Calculated properties

According to optB88-vdW, PtNiAl2 in P4/mmm, no. 123 has a V/N of 13 Å3/atom.
Measurements on Sb (Fm-3m) find a volume of 24.49 Å³/atom (diffraction). According to DFT-LDA, Sb in Fm-3m has a V/N of 26 Å3/atom.
At the GFN1-xTB (tight binding) level, GaB5N4P2 in Amm2 shows a V/N of 13 Å3/atom.
According to PET-OMat-S (machine-learned potential), InGa3N4 in P3m1, no. 156 has a V/N of 13 Å3/atom.
At the vdW-DF-C09 level, ScGaO3 in R3c, no. 161 shows a V/N of 11 Å3/atom.
At the DFT (PBEsol) level, KInHf2Se6 in Amm2, no. 38 (6 GPa) shows a V/N of 24 Å3/atom.
At the r2SCAN meta-GGA level, Ga2Al2PSb3 in Pm, no. 6 (biaxially strained by +2.25% in the (001) plane) shows a V/N of 28 Å3/atom.
According to AM05, Zn2PH in P-6m2, no. 187 (6 GPa) has a V/N of 15 Å3/atom.
At the DFT (PBE) level, W2MoO9 in Cmmm shows a V/N of 14 Å3/atom.
According to DFT (PBEsol), Cu2CdSnO4 in C2/m, no. 12 has a V/N of 14 Å3/atom.
According to PET-OMAD-S (machine-learned potential), CoNi3Si8 in P4/mmm, no. 123 (biaxially strained by +1% in the (001) plane) has a V/N of 13 Å3/atom.
When LiAg2Sn (Fm-3m) is measured, the volume is 17.90 Å³/atom (293 K, diffraction). According to optB88-vdW, Heusler LiAg2Sn has a V/N of 19 Å3/atom.
At the DFT (PBEsol) level, TiN2S6 in Fdd2 shows a V/N of 29 Å3/atom.
According to PET-MAD-S 1.6 (machine-learned potential), K4AgAuP2 in Cm, no. 8 has a V/N of 28 Å3/atom.
When Bi2Te3 (R-3m) is measured, the volume is 33.87 Å³/atom (diffraction). At the DFT-LDA level, bismuth(III) telluride in R-3m, no. 166 shows a V/N of 32 Å3/atom.
At the PET-OMat-S (machine-learned potential) level, MgZnO2 in P3m1 (-1% biaxial strain in the (0001) plane) shows a V/N of 12 Å3/atom.